Computed values

BiCuS2 (Pnma) by GGA-PBEsol => average volume per atom 21.2 Å³ per atom; vs expt.: volume 21.81 Å³/atom (diffraction)
SrGd11Cu3ZrO24 (P1) by HSE => average volume per atom 13.7 Å³ per atom
GdScS3 (Pnma) by r²SCAN => average volume per atom 21.6 Å³ per atom; vs expt.: volume 21.24 Å³/atom (diffraction)
Ba15GdMnSc15O40 (P1) by r²SCAN => average volume per atom 15.5 Å³ per atom
alpha-Fe2O3 (R-3c) by r²SCANh => average volume per atom 10.0 Å³ per atom; vs expt.: volume 10.09 Å³/atom (diffraction)
Sr3Bi4O9 (P3) by r²SCAN+rVV10 => average volume per atom 17.3 Å³ per atom
LaCoC2 (Amm2) by r²SCAN => average volume per atom 13.6 Å³ per atom
ordered Ge0.25Si0.75C (Pmn21) by r²SCAN+rVV10 => average volume per atom 10.7 Å³ per atom
CsAg2VSeS3 (Pna21) by r²SCAN+rVV10 => average volume per atom 26.8 Å³ per atom
LiZrTiTaC2S2 (R-3m) by r²SCAN => average volume per atom 13.6 Å³ per atom
K6FeSb5S12 (C2) by r²SCAN+rVV10 => average volume per atom 28.2 Å³ per atom
BaHf20Se12 (P2/m) by r²SCAN => average volume per atom 22.2 Å³ per atom
rubidium tetraselenotungstate (Rb2WSe4) (Pnma) by HSE => average volume per atom 35.6 Å³ per atom
Ca2Cu2Sn3 (Cmcm) by r²SCAN+rVV10 => average volume per atom 22.7 Å³ per atom
stannic oxide (SnO2) (Pbca) by r²SCAN+rVV10 => average volume per atom 12.5 Å³ per atom; vs expt.: SnO2 (P42/mnm): volume 11.92 Å³/atom (diffraction)
ZnB2O4 (I-4) by r²SCAN+rVV10 => average volume per atom 8.2 Å³ per atom